Simulation summary

With DFT-r2SCAN, we obtain for NbVO$_5$ (#85) a calculated band gap E$_g$ of 2.24 eV.
With DFT-r2SCAN, we obtain for Ba4Cd3O4S3 (P63mc) a calculated band gap E$_g$ of 2.26 eV.
Calculations on Cs3PaO4 (P4/mmm) with DFT-HSE06 yield a calculated band gap E$_g$ of 1.26 eV.
With r²SCAN+rVV10, we obtain for LuTeF (#63) a calculated band gap E$_g$ of 1.70 eV.
Calculations on K3Na2Se4I (R-3m) with DFT-HSE06 yield a calculated band gap E$_g$ of 1.97 eV.
Calculations on KLiPO$_3$F (#173) with DFT-HSE06 yield a calculated band gap E$_g$ of 6.64 eV.
With BEEF-vdW, we obtain for Ba$_2$SrY$_4$O$_9$ (#161) a calculated band gap E$_g$ of 3.98 eV.
Calculations on SrAlSiH (#156) with DFT-r2SCAN yield a calculated band gap E$_g$ of 0.90 eV. Measurements on it find a band gap of 0.63 eV (powder, optical absorption).